PBE+SOC run on PdPTe in Cm finished: calculated Eg = 0.0 eV
HSE run on zirconium tin selenide (ZrSnSe4), ultrathin sheet, under an in-plane biaxial strain of -1.5% finished: calculated Eg = 0.2 eV
GGA-PBEsol run on Mo3P (trimolybdenum phosphide) in I-42m, no. 121, biaxially strained by -3.6% in the (001) plane finished: calculated Eg = 0.0 eV; vs measured: unstrained Mo3P (I-42m): band gap = 0 eV (a metal, no gap)
HSE06@PBE run on K4Ag2AsBi in Amm2, +3% biaxial strain in the (001) plane finished: calculated Eg = 1.5 eV
PBE0 run on yttrium gallium nitride (YGaN2) in P-4m2, no. 115 finished: calculated Eg = 2.3 eV
HSE run on wurtzite AlAs in P63mc finished: calculated Eg = 2.4 eV; vs measured: AlAs (zincblende, F-43m): band gap = 2.13 eV (300 K)
LDA (VWN) run on lanthanum iridium germanide (LaIrGe3) in I4mm, no. 107, at 6 gigapascals finished: calculated Eg = 0.0 eV; vs measured: LaIrGe3 (I4mm) at ambient pressure: band gap = 0 eV (a metal, no gap)
GGA-PBE run on ordered Ta0.5Nb0.5Co3 in P4/mmm, no. 123, at 12 gigapascals finished: calculated Eg = 0.0 eV
HSE06@PBE run on SiC in R-3m, -0.8% uniaxial strain along [11-20] finished: calculated Eg = 1.1 eV; vs measured: unstrained SiC (6H, P63mc): band gap = 3.0 eV (indirect)
rev-vdW-DF2 run on bismuth niobium telluride (BiNbTe4) in P2_1/m, no. 11, at 2 gigapascals finished: calculated Eg = 0.0 eV
HSE06@PBE run on ordered GeSe0.5Te0.5, ultrathin sheet, under an in-plane biaxial strain of +6% finished: calculated Eg = 1.4 eV
GGA-PBE run on RuNiAl2 in P4/mmm, -1% biaxial strain in the (001) plane finished: calculated Eg = 0.0 eV
HSE06+D3(BJ) run on BaGaGeH in P3m1, no. 156 finished: calculated Eg = 0.7 eV
GGA-PBE run on Cu2NiSn intermetallic in Pm, no. 6, +0.5% [100] uniaxial strain finished: calculated Eg = 0.0 eV
r²SCAN run on Cd3MnS4 in Pmm2 finished: calculated Eg = 1.6 eV
GW (G0W0 from PBE) run on BP (boron phosphide) in F-43m, no. 216, lattice fixed to that of BAs finished: calculated Eg = 2.2 eV; vs measured: unstrained BP (zinc blende, F-43m): band gap = 2.0 eV
PW91 run on scandium indium oxide (ScInO3) in R32, no. 155 finished: calculated Eg = 2.9 eV
TPSS run on TiWRh2 intermetallic in P4/mmm, no. 123, biaxially strained by +1.6% in the (001) plane finished: calculated Eg = 0.0 eV
GW (G0W0 from PBEsol) run on AlB3N4 in P-6m2 finished: calculated Eg = 5.2 eV
GW (G0W0 from PBE) run on ordered Mg0.5Zn0.5O in P3m1, no. 156, +1% biaxial (0001) strain at constant perpendicular cell length finished: calculated Eg = 3.0 eV; vs measured: Mg0.5Zn0.5O (alloy): band gap = 4.5 eV (film)
WC run on platinum palladium selenide (PtPdSe4) in P2_1/c, no. 14, +2% [001] uniaxial strain finished: calculated Eg = 0.0 eV
revPBE run on Ti3Se5S, ultrathin sheet, under an in-plane biaxial strain of +1% finished: calculated Eg = 0.0 eV
GGA-PBE run on lanthanum manganese silicide (LaMnSi2) in Cmcm, no. 63, biaxially strained by +2.4% in the (100) plane finished: calculated Eg = 0.0 eV
optB88-vdW run on niobium nickel silicide (NbNiSi4) in F222, no. 22, at 8 gigapascals finished: calculated Eg = 0.0 eV